{"compound": "cadmium oxide (CdO)", "space_group": "Fm-3m, cubic", "method": "vdW-DF-cx", "average volume per atom [Å3/atom]": 13, "observed": "volume 12.95 Å³/atom (diffraction)"}
{"compound": "beryllium mercury sulfide (BeHgS2)", "space_group": "P-4m2, tetragonal", "method": "vdW-DF3-opt2", "average volume per atom [Å3/atom]": 19}
{"compound": "C2 P1 Sn1 Ta4", "space_group": "P-6m2, hexagonal", "method": "MACE-MPA-0 (machine-learned potential)", "average volume per atom [Å3/atom]": 15}
{"compound": "zinc-blende GaBi", "method": "r2SCAN meta-GGA", "average volume per atom [Å3/atom]": 32}
{"compound": "Ta-W compound TaW3", "space_group": "Immm, orthorhombic", "method": "r2SCAN+SOC", "average volume per atom [Å3/atom]": 16}
{"compound": "θ-Al2O3", "space_group": "C2/m", "system": "-2% biaxial strain in the (001) plane", "method": "r2SCAN meta-GGA", "average volume per atom [Å3/atom]": 9, "observed": "unstrained Al2O3 (C2/m): volume 9.37 Å³/atom (diffraction)"}
{"compound": "3R-WSe2", "method": "GFN1-xTB (tight binding)", "remark": "doubtful: it relaxed to a cell whose proportions differ from the given one's by over 8%", "average volume per atom [Å3/atom]": 19, "observed": "WSe2 (P63/mmc): volume 20.15 Å³/atom (diffraction)"}
{"compound": "Ag-Pt-Zn compound Ag2Pt3Zn", "space_group": "P4/mmm, tetragonal", "method": "optB88-vdW", "average volume per atom [Å3/atom]": 16}
{"compound": "Ga1 In1 S2 Te1", "space_group": "Cmc2_1, orthorhombic", "method": "r2SCAN+D3(BJ)", "average volume per atom [Å3/atom]": 25}
{"compound": "barium vanadium nitride (BaVN3)", "space_group": "Cmcm, orthorhombic", "system": "at 16 GPa", "method": "PET-MAD-S 1.6 (machine-learned potential)", "average volume per atom [Å3/atom]": 14}
{"compound": "Hf2MoAg", "space_group": "P4/mmm", "method": "TM", "average volume per atom [Å3/atom]": 19}
{"compound": "Ti2PdPtGe2", "space_group": "P-4m2", "method": "optB88-vdW", "average volume per atom [Å3/atom]": 18}
{"compound": "Nb-W-Mo compound NbW2Mo", "space_group": "Fm-3m, cubic", "method": "r2SCAN meta-GGA", "average volume per atom [Å3/atom]": 16}
{"compound": "Cu-Sn compound CuSn", "space_group": "P6/mmm, hexagonal", "method": "HSE06 hybrid DFT", "average volume per atom [Å3/atom]": 19, "observed": "CuSn (P63/mmc): volume 19.33 Å³/atom (diffraction)"}
{"compound": "sodium iridium selenide (NaIrSe2)", "space_group": "R-3m, rhombohedral", "method": "HSE06 hybrid DFT", "average volume per atom [Å3/atom]": 20}
{"compound": "zinc-blende SiGe", "space_group": "F-43m", "system": "at 4.5 GPa", "method": "GGA-PBEsol", "average volume per atom [Å3/atom]": 20}